First-principles data

compound	symmetry	case	method	remark	result	measured
Cu1 In4	I4_1/a	-	DFT-PBEsol	-	DOS within ~0.2 eV of EF 0.423 states/eV per atom	-
N8 Sc7 Y1	R-3m	-	hybrid DFT (HSE06)	doubtful: it includes the strain energy of another functional's geometry	ΔHf -2.1 eV atom⁻¹	-
Hf1 Mo2 Si2 Zr1	Pmn2_1	-	hybrid DFT (HSE06)	-	mean atomic volume 17 Å³/atom	-
C1 F1 N2 Nd1	Cmcm	-	hybrid DFT (HSE06)	-	net spin moment 0.6 μ_B/atom	-
rock-salt YS	Fm-3m	-	vdW-DF3-opt1	-	calculated E_gap 0.0 eV	band gap 0 eV (a metal, no gap)
BaScAuSe3	P21/m	-	DFT (r2SCAN)	-	calculated E_gap 0.4 eV	-
Cu3VO4	P-3m1	-	r2SCAN+D3(BJ)	-	calculated smallest direct gap 1.234 eV	Cu3VO4 (I-42m): optical gap 1.17 eV (roughly, at an unstated temperature, by diffuse reflectance, on a powder)
HfSn2Se6	R-3	+1% biaxial strain in the (0001) plane	r2SCAN+D3(BJ)	-	mean atomic volume 27 Å³/atom	-
BaSn	R-3m	-	hybrid DFT (HSE06)	doubtful: it includes the strain energy of another functional's geometry	ΔHf -0.3 eV atom⁻¹	-
Al2 Mn1 O6 Ti1	R3	under biaxial strain of -0.5% in the (0001) plane	hybrid DFT (HSE06)	not the ground state	perpendicular strain ε⊥ along the (0001) normal 0.334 %	-
Ag1 Au1 Cs6 Se2	P-6m2	-	DFT (r2SCAN)	-	electron band mass 0.58 mₑ	-
Cr2 Fe1 O8 Sr1	P-3m1	uniaxial [11-20] strain of -1%	PBEsol+SOC	-	net spin moment 0.3 μ_B/atom	-
Ru1 Si1 Zr1	P2_1/m	-	DFT (r2SCAN)	-	mass density 7.580 g/cm^3; nearest-neighbor distance averaged over all atoms 2.544 Å; unit-cell edge length a 6.563 Å; unit-cell edge length b 3.916 Å; c lattice constant 11.27 Å; conventional-cell β 90.07 deg	-
Fe2 Hf1 In1	P4/mmm	-	DFT (LDA)	-	mean atomic volume 14 Å³/atom	-
C1 Cd1 Cr2	R3m	-	RPA@PBEsol	doubtful: it includes the strain energy of another functional's geometry	ΔHf 0.0 eV atom⁻¹	-
O6 Te1 W1	P-3	-	HLE17	-	median optical excitation energy 4.226 eV	-